Calculated properties

Task: estimate the PBEsol+D3(BJ) result for ordered MgAs0.5P3.5 (P1).
Answer: theoretical smallest direct gap 0.553 eV

Q: What does DSH give for rubidium niobate (RbNbO3) (R3m)?
A: The theoretical smallest direct gap is 5.914 eV.

Q: What does HSE06 give for In4Al2AsSb5 (P3m1) (+2% (0001) biaxial strain, out-of-plane dimension fixed)?
A: The theoretical smallest direct gap is 0.217 eV, the energy relative to the unstrained cell is 9.349 meV/atom and the mean in-plane stress, positive in tension is 2.258 GPa.

Q: What does r²SCAN+D3(BJ) give for InGa3Te3S (P3m1) (under 0.5 GPa)?
A: The theoretical smallest direct gap is 0.935 eV.

Task: estimate the HSE06 result for Be3CdS2Se2 (R3m) (on the lattice of Be3ZnS2Se2).
Answer: theoretical smallest direct gap 2.623 eV

Q: What does r2SCAN give for ZnO2 (Pa-3) (+1% biaxial strain in the (001) plane)?
A: The theoretical smallest direct gap is 2.972 eV.

Task: estimate the HSE06 result for Ga2AlNP2 (I-4m2) (+3% axial strain in the [001] direction).
Answer: theoretical smallest direct gap 1.289 eV

Q: What does PBEsol give for Fr2LiTl3Cl6 (Amm2)?
A: The theoretical smallest direct gap is 2.768 eV.

Q: What does r2SCAN give for NaInRuH6 (P312)?
A: The theoretical smallest direct gap is 2.373 eV.

Measurements on Mg0.5Zn0.5O (alloy, P63mc) find a band gap of 4.5 eV (film).
Q: What does MS1 give for ordered Mg0.5Zn0.5O (Cmmm)?
A: The theoretical smallest direct gap is 2.435 eV.

Task: estimate the r²SCANh result for Mg2Hg2Se3Te (R3m) (+2% (11-20) biaxial strain, out-of-plane dimension fixed).
Answer: theoretical smallest direct gap 0.758 eV, energy relative to the unstrained cell 7.559 meV/atom and mean in-plane stress, positive in tension 1.984 GPa

When InPS4 (I-4) is measured, the band gap is 3.44 eV.
Q: What does HSE06 give for InPS4 (I-4)?
A: The theoretical smallest direct gap is 3.653 eV.

Task: estimate the HSE06 result for B3 beryllium sulfide (biaxial ε∥ = -1.5%, (110) plane).
Answer: theoretical smallest direct gap 6.741 eV

Q: What does HSE06 give for HfZrIr2As2 (P-4m2)?
A: The theoretical smallest direct gap is 0.699 eV.

Task: estimate the HSE06 result for BAl2N3 (Cc).
Answer: theoretical smallest direct gap 4.600 eV

Q: What does rMGGAC give for CdHg4Se4Te (Imm2)?
A: The theoretical smallest direct gap is 0.458 eV.

Q: What does HSE06 give for barium orthostannate (Ba2SnO4) (Pbam)?
A: The theoretical smallest direct gap is 3.985 eV.

Q: What does HSE06 give for MgZnSn2As4 (I-4) (+2% biaxial strain in the (100) plane)?
A: The theoretical smallest direct gap is 0.752 eV, the energy relative to the unstrained cell is 5.115 meV/atom and the mean in-plane stress, positive in tension is 1.541 GPa.

Task: estimate the PBEsol+D3(BJ) result for C5N4 (R3c) (under 1.5 GPa).
Answer: theoretical smallest direct gap 5.176 eV

Task: estimate the DD-r²SCANH result for silver antimony telluride (AgSbTe2) (Pnma).
Answer: theoretical smallest direct gap 1.181 eV

Task: estimate the RS-DDH+SOC result for Mg5SSeTe3 (R3m).
Answer: theoretical smallest direct gap 2.698 eV

Task: estimate the PBEsol+D3(BJ) result for body-centered cubic sulfur hexafluoride (under 2 GPa).
Answer: theoretical smallest direct gap 5.734 eV

Q: What does HSE06+D3 give for CdI2-type hafnium disulfide?
A: The theoretical smallest direct gap is 2.829 eV.

Q: What does AM05 give for Cd3Zn3S2Te4 (Cm) (+1.5% biaxial strain in the (001) plane, other dimensions held)?
A: The theoretical smallest direct gap is 0.159 eV.